Calculated properties

## tetragonal ZrTiN2 (space group P4/mmm), at 3 gigapascals
PET-OMAD-S (machine-learned potential) results
atomic volume: 10.5 Å^3/atom

## tetragonal LiCaSb (space group P4/nmm), (001) biaxial strain, ε = +1%
WC results
atomic volume: 24.8 Å^3/atom

## Fe3Pt4Ni5 (space group Amm2), +3% biaxial strain in the (010) plane
DFT (PBEsol) results
atomic volume: 12.8 Å^3/atom

## trigonal WMo2S6 (space group P3m1), uniaxially strained by +1% along [11-20]
GFN1-xTB (tight binding) results
remark: doubtful: it relaxed to a cell whose proportions differ from the given one's by over 8%
atomic volume: 17.4 Å^3/atom

## orthorhombic Fe3Co2Ni7 (space group Amm2), uniaxially strained by -1% along [001]
DFT (PBEsol) results
atomic volume: 10.5 Å^3/atom

## tetragonal CrTaO4 (space group I41md)
CHGNet 0.3.0 (machine-learned potential) results
atomic volume: 11.3 Å^3/atom

## hexagonal Sc2GaBi3 (space group P-6m2), (11-20) biaxial strain, ε = -2.25%
DFT (PBE) results
atomic volume: 28.6 Å^3/atom

## NaCl-type ScS, (110) biaxial strain, ε = +0.75%
DFT (PBEsol) results
atomic volume: 17.3 Å^3/atom
observed: unstrained ScS (Fm-3m): volume = 17.23 Å³/atom (diffraction)